Computed values

formula, symmetry, system, theory, remark, result, measured
NbWCo4, P-6m2, +2.4% shear strain between [0001] and [1-100], DFT (r2SCAN), -, mean distance to the nearest neighbour 2.446 Å; shortest distance from W to its first shell of neighbours 2.665 Å; longest distance from W to its first shell of neighbours 2.903 Å, -
W2Nb2Se7Te, Pm, -, r²SCAN+D3(BJ), -, density of states within about 0.4 eV of the Fermi level 0.415 states/eV per atom, -
HgZnSSe, P3m1, -, CHGNet 0.3.0 (machine-learned potential), -, volume 25.0 Å³ per atom, -
2H-SiC, P6_3mc, +1% biaxial strain in the (11-20) plane, GFN1-xTB (tight binding), -, "energy relative to the unstrained cell 3.201 meV/atom; mean in-plane stress, positive in tension 4.497 GPa", -
Co3Pt3Fe2, R3m, -, EAM (force field), -, lowest optical phonon at the zone centre (negative if imaginary) 34.53 cm⁻¹, -
cubic SrSnO3, Pm-3m, -, DFT (LDA), -, formation energy -2.57 eV per atom, -
In2GeSiO7, Pm, -, DFT (PBE), doubtful, lattice constant c 7.517 Å; β of the conventional cell 109.2 °; mean distance from the In site to its 7 nearest neighbours 2.326 Å, -
Sn3Ge2Si, P3m1, -, PET-OMat-S (machine-learned potential), -, shear modulus (Hill average) 25.40 GPa; Young's modulus (Hill average) 64.18 GPa; elastic constant C11 80.48 GPa; elastic constant C12 26.87 GPa; elastic constant C13 25.05 GPa; elastic constant C33 92.36 GPa, -
ZrHfO4, P2_1/c, -2.25% uniaxial strain along [001], MACE-MPA-0+D3(BJ) (machine-learned potential), -, "energy relative to the unstrained cell 3.365 meV/atom; uniaxial stress, positive in tension -3.599 GPa", -
NaYbS2, R-3m, -, DFT (PBEsol), 4f levels left out, hole mass (harmonic mean over directions) 0.491 m_e, -
elpasolite Cs2LiYCl6, -, -, optB88-vdW, doubtful, hole mass (harmonic mean over directions) 1.562 m_e, -
HgV2P4O14, P-1, -, DFT (r2SCAN), -, net magnetic moment 0.19 μB per atom, -
In2O2Te, I4/mmm, -, DFT (PBE), -, volume 18.2 Å³ per atom, -
ScInO3, R32, -, BLYP, -, mean electron effective mass 0.37 electron masses, -
CuZnO2, R3m, -, MACE-MPA-0 (machine-learned potential), -, volume 12.1 Å³ per atom, -
D022 NbAl3, -, -, DFT (LDA), -, volume 15.3 Å³ per atom, -
WMo3S8, Imm2, -, vdW-DF-C09, doubtful: it includes the strain energy of another functional's geometry, formation energy -1.17 eV per atom, -
SiO2, Pccn, +2% biaxial strain in the (100) plane, non-SCC DFTB (tight binding), -, volume 13.3 Å³ per atom, unstrained SiO2 (P3121): volume 12.62 Å³/atom (diffraction)
WMoS4, P-6m2, -, hybrid DFT (HSE06), -, calculated band gap 1.36 eV, "WMoS4 (alloy, P63/mmc): band gap 1.4 eV (photoluminescence at ambient conditions)"
α-NaOH, Cmcm, started as Cmcm, GW (G₀W₀@PBE), -, calculated smallest direct gap 5.620 eV, -
TiTaC2, R-3m, -, PET-MAD-S 1.6 (machine-learned potential), -, volume 10.6 Å³ per atom, -
HfZr3O8, Pmm2, -, DFT (PBE), -, mean electron effective mass 0.82 electron masses, -
ScInGa2O6, R3, -, SevenNet-0 (machine-learned potential), -, formation energy -2.19 eV per atom, -
Mg2GeSiO6, R3, -, SevenNet-0+D3(BJ) (machine-learned potential), -, formation energy -2.55 eV per atom, -